zirconium disilicide in #63; DFT (r2SCAN); density: 4.870 g/cm³; mean distance to the nearest neighbour: 2.570 Å; lattice constant a: 3.688 Å; lattice constant b: 14.87 Å; lattice constant c: 3.665 Å; mean distance from Zr to its 10 nearest neighbours: 2.814 Å [experiment: density = 4880 kg/m³ (orthorhombic), a = 3.72, b = 14.76, c = 3.67 Å (diffraction, on the paper's own axes)]
Ba2MoO8W in #82, superlattice, 1/1 stacking; DFT-LDA (remark: doubtful: it includes the strain energy of another functional's geometry); formation energy: -2.94 eV/atom